cubic AsIn (F-43m); r²SCAN+rVV10 (remark: without LO-TO splitting); highest optical phonon frequency at Γ 213 cm^-1; vs lab value: highest zone-centre phonon = 221.8 cm⁻¹ (polycrystal, 295 K, micro-Raman)
O<sub>9</sub>P<sub>3</sub>Pr (C222<sub>1</sub>); DFT-r2SCAN; static relative permittivity 6.7